## RbCuMnN2 (P-4m2), at 4.5 GPa
PET-OMat-S (machine-learned potential) results
average volume per atom: 15.5 Å^3/atom

## infinite-layer CaCoO$_2$ (P4/mmm, no. 123)
vdW-DF-cx results
E$_{form}$: -2.18 eV per atom

## tetragonal FeMnNiPt (P4mm, no. 99)
DFT (LDA) results
remark: doubtful: it relaxed to a cell whose proportions differ from the given one's by over 8%
E$_{form}$: 0.01 eV per atom

## cubic SiV$_3$, +2% (001) biaxial strain
MACE-MPA-0 (machine-learned potential) results
average volume per atom: 13.0 Å^3/atom
observed: unstrained SiV3 (Pm-3n): volume = 13.24 Å³/atom (diffraction)

## tetragonal ordered Mg$_{0.5}$Cd$_{0.25}$Zn$_{0.25}$O (P4/mmm, no. 123)
mBJ results
electron effective mass m*: 0.32 m_e

## La2CoIn5Ga5 (I-4m2), +1% biaxial strain in the (100) plane
DFT-PBE results
average volume per atom: 24.1 Å^3/atom

## tetragonal Co$_3$Ni$_3$Pt$_2$ (P-4m2, no. 115), -2% (001) biaxial strain
EAM (force field) results
energy relative to the unstrained structure: 5.241 meV per atom
mean in-plane stress σ$_∥$ (positive = tensile): -3.817 GPa

## gold scandium gallium selenide Au₂ScGaSe₄ (P3̄m1)
r2SCAN+D3(BJ) results
remark: without LO-TO splitting
highest Γ-point phonon frequency: 321 1/cm

## monoclinic Hg$_6$S$_2$Se$_3$Te (Cm, no. 8)
DFT-PBE results
average DOS within approximately ±0.4 eV of the Fermi level: 0.072 states/eV per atom

## tetragonal Fe$_2$Ni$_3$Pt$_3$ (P4mm, no. 99), +2% biaxial strain parallel to (001), zero out-of-plane strain
DFT-PBE results
average DOS within approximately ±0.2 eV of the Fermi level: 0.845 states/eV per atom
spin polarization near the Fermi level: -53.42 %
maximum local spin moment: 3.203 μ_B

## 6H-CSi, P63mc symmetry prior to optimization
PET-MAD-S 1.6 (machine-learned potential) results
E$_{form}$: -0.34 eV per atom
observed: formation enthalpy = -65.2 kJ/mol (6H, 298 K)

## monoclinic Bi$_2$Ge$_2$Se$_5$ (Cm, no. 8)
DFT (r2SCAN) results
hole effective mass (harmonic mean over directions): 0.381 m_e

## monoclinic AlBrCuI$_3$ (Cm, no. 8), under an applied pressure of 1.5 GPa
DFT (LDA) results
calculated E$_{gap}$: 0.32 eV

## GeSi3C3Sn (Pm)
DFT-PBE results
average DOS within approximately ±0.2 eV of the Fermi level: 0.189 states/eV per atom

## monoclinic LuNi$_2$O$_4$ (C2/m, no. 12)
PBE+U results
cell parameter a: 6.144 Å
cell length b: 3.392 Å
c: 8.323 Å
∠(a, c) of the conventional cell: 104.7 degrees

## tetragonal Au$_8$O$_3$S (P-42m, no. 111)
MACE-MPA-0 (machine-learned potential) results
B$_0$: 75 GPa